At the DFT (PBEsol) level, hexagonal CrPt₃ in P6₃/mmc shows an average volume per atom of 14.4 Å³ per atom. Experimentally, CrPt3 (Pm-3m) has a volume of 14.52 Å³/atom (diffraction).